DFT results

C (space group R-3m), uniaxial [11-20] strain of +1%
functional: LDA
volume: 9 Å³/atom
measured: unstrained C (Fd-3m): volume 5.67 Å³/atom (323 K, diffraction)

Pb2HfSnO6 (space group P4/mmm)
functional: PBEsol
volume: 14 Å³/atom